Computed values

HSE06 run on NaCu3S2 (sodium copper sulfide) (space group C2/m) finished: computed Eg^dir = 1.20 eV, density = 4.29 g cm⁻³
r2SCAN run on Na6Pb3P4S16 (space group R3m) finished: magnetic moment per atom = 0.0 μB per atom
r2SCAN run on Ti-Cu compound TiCu2 (space group Cmcm) finished: magnetic moment per atom = 0.0 μB per atom
HSE06 with spin-orbit coupling run on K2NiBr6 (space group Fm-3m) finished: ΔE_valley (VBM, HSE06) = 0.000 meV, HSE06 lowest direct band gap minus fundamental band gap, both including spin–orbit coupling = 0.12 eV
DD-r2SCANH run on AlB3O6 (space group C2) finished: computed VBM–CBM gap = 9.9 eV
r2SCAN run on germanium tetrachloride (space group I-43m) finished: density = 1.88 g cm⁻³, cohesion energy = 2.90 eV/atom
r2SCAN run on Y-Ga-Al compound YGaAl (space group P-6m2) finished: formation energy from the elements = -0.7 eV/atom
the RPA on formation and cohesion (on PBEsol's orbitals) run on MgCuAs (magnesium copper arsenide) (space group P4/nmm) (remark: from grey As) finished: ΔEf^RPA = -0.45 eV/atom
r2SCAN+rVV10 run on MgMnS3 (magnesium manganese sulfide) (space group Fddd) finished: magnetic moment per atom = 0.0 μB per atom
r2SCAN run on Ce3Co2B2N3 (space group I4/mmm) finished: magnetic moment per atom = 0.2 μB per atom
PBE run on Rb2AgMnCl6 (rubidium silver manganese chloride) (space group I4/mmm) finished: volume = 27 Å³ per atom
derived from r2SCAN and from the RPA on formation and cohesion (on PBE's orbitals) run on cubic cesium potassium antimonide finished: shift in formation energy E_f due to the RPA correction = 0.05 eV/atom
G0W0 from r2SCAN run on lithium aluminum disulfide (space group Pna2_1), start: r²SCAN finished: minimum direct G0W0 band gap (r2SCAN starting point) = 6.34 eV, Eg,dir − Eg (G0W0 on r2SCAN) = 0.02 eV
r2SCAN run on Rh3B2 (rhodium boride) (space group P6_3/mmc) finished: density = 9.77 g cm⁻³, decomposition energy (negative if stable) = -4 meV per atom, cohesion energy = 6.12 eV/atom, electronic density of states at the Fermi level N(EF) = 0.42 per eV per atom
r2SCAN+rVV10 run on lanthanum oxyhydroxide (space group P6_3mc) finished: volume = 12 Å³ per atom
PBE run on Ta2ReB2 (space group P4/mbm), no spin finished: volume = 12 Å³ per atom
r2SCAN run on Rb2Cu5S6 (rubidium copper sulfide) (space group P-4m2) finished: density = 4.23 g cm⁻³, cohesion energy = 3.52 eV/atom, electronic density of states at the Fermi level N(EF) = 0.617 per eV per atom
r2SCAN+rVV10 run on EuGe (space group Cmcm) finished: computed VBM–CBM gap = 0.0 eV
r2SCAN run on CuCo2O4 (space group Imma) finished: density = 6.06 g cm⁻³, decomposition energy (negative if stable) = 81 meV per atom, cohesion energy = 4.64 eV/atom
r2SCAN run on VCo (space group Pm-3m) finished: shear modulus G = 106 GPa, elastic modulus (E) = 272 GPa
r2SCAN+rVV10 with independent particles and HSE06's gap, where absorption reaches 1 per μm run on Li3GaP2 (lithium gallium phosphide) (space group Cmce), gap: HSE06, wavelength: 589, thickness: 500 (remark: 0.62 eV above the gap) finished: E(α = 1 μm⁻¹) = 2.57 eV
PBE run on Ta-Ir-Sn compound TaIrSn (space group F-43m) finished: magnetic moment per atom = 0.0 μB per atom
PBE run on Cu2WTe4 (copper tungsten telluride) (space group I-42m) finished: volume = 30 Å³ per atom
r2SCAN run on CsRbHfF6 (cesium rubidium hafnium fluoride) (space group Cc) finished: density = 5.64 g cm⁻³, decomposition energy (negative if stable) = 28 meV per atom, cohesion energy = 5.13 eV/atom
r2SCAN run on alpha-cristobalite aluminum phosphate finished: magnetic moment per atom = 0.0 μB per atom
HSE06 run on YSb3F12 (space group R3m) finished: computed VBM–CBM gap = 6.5 eV
PBE run on cadmium silicon phosphide chalcopyrite finished: volume = 22 Å³ per atom
HSE06 run on Li3CuS2 (lithium copper sulfide) (space group Ibam) finished: computed Eg^dir = 3.07 eV
PBEsol+U+V (U and V by linear response) run on CuFeO(AsO4) (space group C2/c), element: Fe finished: maximum atomic moment m_max within PBEsol+U+V = 3.95 μ_B
r2SCAN+U run on chromium(II,III) fluoride (space group C2/m) finished: largest local moment = 3.04 μ_B, μ0M = 0.67 T, energy by which FM order is favored over the best competing order = 2 meV per magnetic atom [experiment: Cr2F5 (C2/c): ordered moment = 3.59 μB (for Cr, 2 K, neutron powder diffraction)]
HSE06 run on K3Cu3As2 (potassium copper arsenide) (space group R-3m) finished: computed VBM–CBM gap = 2.0 eV
r2SCAN run on Sc-Ni-Al compound ScNiAl (space group Cmcm) finished: bulk modulus B = 122 GPa